First-principles data

PBE run on Ba2CuSe3 in P-6, #174 finished: near-Fermi-level density of states (DOS, window half-width ≈ 0.2 eV) = 0.798 states/eV per atom, near-E_F spin polarization = -20.09 %, maximum site-projected spin moment = 0.242 μB
PBEsol run on AlAs2PZn3 in P-6m2, #187 finished: formation enthalpy = 0.0 eV/atom
PBEsol run on stishovite-type BeF2 finished: calculated bandgap energy = 8.9 eV
GFN1-xTB (tight binding) run on wurtzite GaN in P63mc, #186, (0001) in-plane biaxial strain of -0.75% finished: strain energy = 0.997 meV per atom, direction-averaged in-plane stress σ_ip (positive for tension) = -1.660 GPa
HSE06@PBE run on Be3O3SeZn in Pm, #6, uniaxial strain ∥ [100]: +0.75% finished: calculated bandgap energy = 1.3 eV
HSEsol run on cubic F2Sr, (110) in-plane biaxial strain of +0.5% finished: calculated bandgap energy = 9.0 eV
PBE run on O6Si2Sn in C2, #5 finished: effective mass of electrons = 0.58 m₀
PBEsol run on O4TaV in Cmc21, #36 finished: formation enthalpy = -2.5 eV/atom
PET-OMat-S (machine-learned potential) run on 8H-CSi, (10-10) in-plane biaxial strain of +1.5% finished: volume per atom = 11 Å³/atom; vs experimental value: unstrained CSi (8-layer polytype, P63mc): volume = 10.34 Å³/atom (diffraction)
r2SCAN run on F6Li2NaNi in P21/c, #14 finished: magnetization M = 0.3 μ_B/atom
r2SCAN run on cubic perovskite BaO3Sn, uniaxial ε_[001] = +1%, ε_⊥ = 0 finished: nearest-neighbor distance averaged over all atoms = 2.243 Å, min. O–1NN distance = 2.068 Å, maximum distance from O to its first-shell neighbors = 2.088 Å
PBEsol run on Ga2InN4Sc in P3m1, #156, uniaxial strain ∥ [0001]: +1% finished: lowest Γ-point phonon frequency excluding acoustic modes (imaginary reported as negative) = 75.89 1/cm
GW (G₀W₀@PBE) run on Si2N2O in Cmc21, +3% biaxial strain in the (100) plane finished: calculated smallest direct gap = 6.665 eV
PBE+D3(BJ) run on tetragonal BaF4Sn, (001) in-plane biaxial strain of -2.4% finished: out-of-plane strain normal to (001) = 3.079 %
PBE run on fluorite-type NiSi2 finished: unit-cell edge length a = 5.444 Å, density = 4.728 g/cm3, nearest-neighbor distance averaged over all atoms = 2.358 Å, min. Si–1NN distance = 2.358 Å, maximum distance from Si to its first-shell neighbors = 2.358 Å; vs experimental value: a = 5.395 Å (fluorite), density = 4.83 g/cm³ (cubic, 298 K)
LDA run on In3GaSe4 in I-42m, +1% biaxial strain in the (001) plane, other dimensions held finished: nearest-neighbor distance averaged over all atoms = 2.646 Å, min. In–1NN distance = 2.591 Å, maximum distance from In to its first-shell neighbors = 3.397 Å
MACE-MPA-0+D3(BJ) (machine-learned potential) run on AgLiO in I4/mmm, #139 finished: volume per atom = 13 Å³/atom
vdW-DF-C09 run on YH2F in P4/mmm finished: formation enthalpy = -1.6 eV/atom
PBE+D3(BJ) run on Se5Te3W4 in P3m1, #156, (0001) in-plane biaxial strain of -2.4% finished: hole effective mass m_h* harmonically averaged over directions = 1.741 m₀, strain energy = 16.83 meV per atom, direction-averaged in-plane stress σ_ip (positive for tension) = -5.423 GPa
PBEsol run on GeSi3 in Cm, #8, uniaxial strain ∥ [100]: -1.5% finished: unit-cell edge length a = 19.89 Å, cell parameter along the b axis = 3.907 Å, lattice parameter c = 6.726 Å, density = 3.162 g/cm3, nearest-neighbor distance averaged over all atoms = 2.351 Å, min. Si–1NN distance = 2.332 Å
r2SCAN run on MoS4Sn in Cmmm, #65 finished: near-Fermi-level density of states (DOS, window half-width ≈ 0.2 eV) = 0.439 states/eV per atom
PBEsol run on AsB4N3 in Pmm2, #25 finished: near-Fermi-level density of states (DOS, window half-width ≈ 0.2 eV) = 0.046 states/eV per atom
MEAM (force field) run on Co7Fe8Ni in P4/mmm, #123 finished: shear modulus (VRH average) = 76.41 GPa, Young's modulus E in the Hill approximation = 204.4 GPa, c11 = 244.7 GPa, c12 = 192.6 GPa, c13 = 193.4 GPa, c33 = 241.0 GPa
rigid-ion Morse (force field) run on Mg2O5Zn3 in Imm2, #44, (010) in-plane biaxial strain of -0.5% finished: strain energy = 0.377 meV per atom, direction-averaged in-plane stress σ_ip (positive for tension) = -1.016 GPa